Calculated properties

| Compound | Symmetry | Case | expt. | Functional | Remark | Result |
|---|---|---|---|---|---|---|
| W-Co-Fe compound WCoFe6 | Fmmm | - | - | DFT (LDA) | - | DOS near EF (about ±0.2 eV) 1.474 states/eV per atom; highest spin magnetic moment among all atomic sites 0.000 Bohr magnetons |
| HfRh | Pmma | - | - | AM05 | - | DOS near EF (about ±0.4 eV) 0.817 states/eV per atom |
| ordered AlP0.375Sb0.625 | P3m1 | - | - | hybrid DFT (HSE06) | doubtful: it includes the strain energy of another functional's geometry | E_form -0.36 eV atom⁻¹ |
| indium gallium aluminum nitride (InGa3Al2N6) | C222 | -2% biaxial strain in the (001) plane | - | DFT (r2SCAN) | - | first-shell N bond distance (max.) 2.105 Å; (001) out-of-plane strain 2.153 % |
| yttrium cobalt aluminum boride (Y2Co6Al3B) | P-6m2 | -3% uniaxial strain along [0001], other dimensions held | - | DFT-PBEsol | doubtful | magnetization M 0.00 μB per atom |
| C10H7Bi3 | P-1 | on the lattice of C10H7Sb3 | - | r2SCAN+rVV10 | doubtful | hole conductivity effective mass (directional harmonic mean) 0.583 m₀ |
| LaIr2AsSi | I4mm | - | - | LAK | - | cell volume per atom 18.4 A^3/atom |
| GaAl5P4As2 | Cm | - | - | GFN1-xTB (tight binding) | - | Hill-averaged shear modulus GH 35.17 GPa; Hill-averaged Young's modulus 90.01 GPa; Poisson's ratio (Hill) 0.280; Vickers hardness predicted by an empirical model 5.310 GPa; vL (polycrystal) 6.132 km/s; polycrystalline shear wave velocity 3.391 km/s |
| In2MoWN6 | R3 | - | - | DFT-PBEsol | doubtful | electron effective mass 0.80 m₀ |
| CdZn5Ga4 | R-3m | - | - | DFT (r2SCAN) | - | DOS near EF (about ±0.2 eV) 0.274 states/eV per atom |
| Au-Ag-Cd compound Au4Ag2Cd3 | C2/m | -2.4% biaxial strain in the (010) plane | - | HSE12s | - | theoretical electronic band gap 0.00 eV |
| stannite-type Cu2HgSnTe4 | - | +3% biaxial strain in the (100) plane, other dimensions held | - | DFT (r2SCAN) | - | average nearest-neighbour interatomic distance 2.697 Å; min. Cu–1NN distance 2.635 Å; first-shell Cu bond distance (max.) 2.638 Å |
| WMoSi3C5 | R3m | -4.5% biaxial strain in the (0001) plane | - | hybrid DFT (HSE06) | - | DOS near EF (about ±0.2 eV) 0.312 states/eV per atom |
| wurtzite InSb | P63mc | - | InSb (zinc blende, F-43m): band gap = 0.23 eV (literature experimental data extrapolated to 0 K) | r2SCAN+D3(BJ) | - | theoretical direct band gap 0.146 eV |
| ordered SbScSe1.5Te1.5 | R3m | - | - | DFT (LDA) | - | theoretical electronic band gap 0.35 eV |
| Ta6O | C2/m | - | - | BEEF-vdW | - | DOS near EF (about ±0.4 eV) 0.638 states/eV per atom |
| Sc-Co-In compound Sc5Co4In | P4/mmm | - | - | DFT (LDA) | - | theoretical electronic band gap 0.00 eV |
| Ca2Zn3S3Te2 | R3m | - | - | DFT (r2SCAN) | - | hole conductivity effective mass (directional harmonic mean) 0.342 m₀ |
| manganese aluminum lead oxide (MnAl2PbO6) | R3 | - | - | MACE-MPA-0 (machine-learned potential) | not the ground state | bulk modulus K 159 GPa |
| ordered RePtSe2.5Te1.5 | P3m1 | - | - | hybrid DFT (HSE06) | - | theoretical electronic band gap 0.00 eV |
| tin cadmium sulfide (SnCd3S4) | Pm | - | - | B3LYP | - | strong-absorption onset (α = 10 μm⁻¹) 3.085 eV; reflectivity R(λ = 589 nm) 20.15 %; index of refraction at 589 nm 2.629; imaginary refractive index (589 nm) 0.000; index of refraction at 193 nm 2.358; imaginary refractive index (193 nm) 1.696 |
| BeNi2Si | P4/mmm | - | - | DFT (r2SCAN) | - | stiffness matrix element C13 177.6 GPa; stiffness matrix element C33 288.8 GPa; stiffness matrix element C44 134.6 GPa; Poisson's ratio (Hill) 0.353 |
| Ba2IrRhTa2F2 | P-4m2 | - | - | DFT (r2SCAN) | - | DOS near EF (about ±0.2 eV) 0.754 states/eV per atom |
| silver mercury aluminum sulfide (AgHg2AlS4) | I-42m | - | - | mTASK | doubtful | hole conductivity effective mass (directional harmonic mean) 1.265 m₀ |
| Zr-Rh-Fe-Al compound Zr3RhFe2Al3 | P-62m | - | - | DFT-PBEsol | - | stiffness matrix element C33 181.6 GPa; stiffness matrix element C44 84.90 GPa; Poisson's ratio (Hill) 0.334; vL (polycrystal) 5.919 km/s; polycrystalline shear wave velocity 2.952 km/s; elastic Debye temperature θD 392.9 K |
| V3In2 | R-3m | at 2 GPa | - | CHGNet 0.3.0 (machine-learned potential) | - | cell volume per atom 16.5 A^3/atom |
| lead cadmium tin telluride (Pb2CdSnTe4) | R3m | - | - | DFT (r2SCAN) | - | cell volume per atom 32.5 A^3/atom |
| CoIn2GeO6 | R3 | - | - | DFT-PBEsol | - | theoretical electronic band gap 0.00 eV |
| CuAlS2 | R3m | - | CuAlS2 (chalcopyrite, I-42d): refractive index = 2.4 | PBE0 | - | strong-absorption onset (α = 10 μm⁻¹) 3.641 eV; reflectivity R(λ = 589 nm) 17.86 %; index of refraction at 589 nm 2.463; imaginary refractive index (589 nm) 0.040; index of refraction at 193 nm 2.832; imaginary refractive index (193 nm) 0.971 |
| InSb5Te9 | P3m1 | - | - | HSE06+D3(BJ) | - | theoretical direct band gap 0.497 eV |
| C20H16Cl4Cu4P4 | P-1 | - | - | rVV10 | - | Hill-averaged shear modulus GH 3.77 GPa; Hill-averaged Young's modulus 10.35 GPa; Poisson's ratio (Hill) 0.372 |
| argyrodite Li6PO5Cl | - | - | - | rSCAN | doubtful | hole conductivity effective mass (directional harmonic mean) 3.357 m₀ |